Simulation summary

CaSnZr₂O₆ in P4/mmm | DFT (PBE) (remark: doubtful: it includes the strain energy of another functional's geometry) | formation energy -2.7 eV/atom
CsSbNb₂O₇ in P4/mmm | DFT (PBE) | calculated smallest direct gap 2.006 eV
Sc2BiAlO6 in Cm | DFT (PBEsol) | volume 12 Å³/atom
Hf₄C₃N in Pm3̄m, +2.4% biaxial strain in the (001) plane | DFT (PBEsol) | density of states within about 0.2 eV of the Fermi level 0.184 states/eV per atom
Sn2S3Se in P3m1 | PBE+D3(BJ) | formation energy -0.5 eV/atom
MoRu₂IrO₈ in Pmmm | SCAN (remark: doubtful) | net magnetic moment 0.1 μB/atom
chlorargyrite (AgCl), +1.6% uniaxial strain along [001] | GFN1-xTB (tight binding) | volume 22 Å³/atom; vs lab value: unstrained AgCl (Fm-3m): volume 21.33 Å³/atom (diffraction)
NaLaZr₂O₆ in Amm2 | DFT (PBEsol) | density 5.264 g/cm³ | mean distance to the nearest neighbour 2.127 Å | lattice constant a 8.284 Å | lattice constant b 5.752 Å | lattice constant c 5.831 Å | mean distance from the Zr site to its 6 nearest neighbours 2.074 Å